Simulation summary

At the r²SCAN level, Re3N [P-6m2] shows a computed band gap of 0.00 eV.

According to GGA-PBEsol, the neutral molybdenum vacancy (VMo) in hexagonal W2MoN3 [P-6m2, #187] (supercell size: 24 atoms, reference: pure elements) (remark: doubtful: it includes the strain energy of another functional's geometry) has a defect formation energy of -0.89 eV.

According to revPBE, monoclinic Co2CuAuIn3Al3 [Pm, #6] has a volume of 18.0 Å³/atom.

Experiment gives bulk HgI2 (tetragonal, P42/nmc) a band gap of 2.13 eV (300 K, direct). According to r2SCAN+D3(BJ), a sheet of alpha-HgI2 [P42/nmc] (3 layers) has a computed smallest direct gap of 1.726 eV.

At the GGA-PBE level, an aluminum substitutional on titanium (AlTi) in cubic ScTi3N4 [Pm-3m, #221] (1 in every 12 substituted) shows a density of states within about 0.4 eV of the Fermi level of 0.376 states/eV per atom.

When bulk ZrTiO4 (alloy, Pbcn) is measured, the band gap is 3.65 eV (diffuse reflectance at room temperature). At the PBE+U level, orthorhombic zirconium titanate(100) [Pmn21, #31] (3.9 Å thick) shows a computed smallest direct gap of 4.426 eV.

According to GGA-PBE, a (010) film of CoCuSi2 (≈12-Å-thick layer with the outermost Cu substituted by Au, indices in the ordered crystal's lattice basis) has a work function of 4.26 eV.

According to rev-vdW-DF2, a sheet of orthorhombic germanium(II) sulfide [Pnma, #62] (3L) (remark: doubtful) has a hole mass (harmonic mean over directions) of 0.371 m_e.

According to r2SCAN+rVV10, a bismuth substitutional on tellurium (BiTe) (site 1 of 4) in rhombohedral Cd5SeTe4 [R3m, #160] (1 in every 16 substituted) (remark: doubtful: the moment doesn't fit the electron count, so bands are partly filled on this k-mesh) has a net spin moment of the cell of 0.778 μB and a largest spin moment on one atom of 0.183 μB.

At the GGA-PBEsol level, trigonal Sn5Si [P-3m1, #164] shows a lattice constant a of 4.495 Å and a lattice constant c of 22.06 Å.

At the MEAM (force field) level, the (110) surface of B2 CoFe [Pm-3m] (5.9 Å film) shows a surface energy of 2.49 J/m2.

At the GGA-PBEsol level, orthorhombic FeNiB2(010) [Pmn21, #31] (5.2 Å thick) (remark: doubtful) shows a density of states within about 0.2 eV of the Fermi level of 0.937 states/eV per atom.

According to GGA-PBE, ZrTa2Si6 [C222] has a density of states within about 0.4 eV of the Fermi level of 0.256 states/eV per atom.

According to GGA-PBEsol, hexagonal Co3Ru(0001) [P63/mmc, #194] (4.0 Å thick) has a spin polarisation near the Fermi level of 17.10 % and a largest spin moment on one atom of 1.641 μB.

At the LDA level, a sheet of Sn2Ge2SeTe3 [Pm] (1 layer) (remark: doubtful: it includes the strain energy of another functional's geometry) shows an energy of formation of -0.12 eV/atom.

According to GGA-PBE, rhombohedral AlCu(10-10) [R-3m, #166] (4.0 Å thick) has a density of states within about 0.2 eV of the Fermi level of 0.466 states/eV per atom.

Experiment gives PtSi (Pnma) a work function of 5.4 eV (300 K). At the LDA level, orthorhombic platinum monosilicide(100) (8.4 Å thick) shows a work function of 5.19 eV.

At the HSEsol level, BiIn3O6 [R3] shows a computed widest gap near the Fermi level of 2.843 eV and a computed gap between filled and empty levels of 2.843 eV.

When HGaO2 (Pnma) is measured, the volume is 8.22 Å³/atom (293 K, diffraction). According to MACE-MPA-0 (machine-learned potential), α-HGaO2 [Pnma, #62] has a volume of 8.5 Å³/atom.

According to WC, cubic In4SbAs3 [P-43m, #215] (remark: doubtful) has a highest zone-centre vibration of the computed cell of 202.5 cm⁻¹.

At the GGA-PBEsol level, hexagonal TiSiC2 [P63mc, #186] shows a computed widest gap near the Fermi level of 1.127 eV and a computed gap between filled and empty levels of 1.127 eV.

According to SevenNet-0+D3(BJ) (machine-learned potential), Y3In3Al2N8 [Cm] has an energy of formation of -0.89 eV/atom.

At the GGA-PBE level, the (10-10) surface of PtPb [P63/mmc] (7.5 Å film) shows a density of states within about 0.2 eV of the Fermi level of 0.599 states/eV per atom.

In experiments on RhSn (P213), the volume is 16.92 Å³/atom (diffraction). At the PET-OMat-S (machine-learned potential) level, B20 RhSn shows a volume of 17.6 Å³/atom.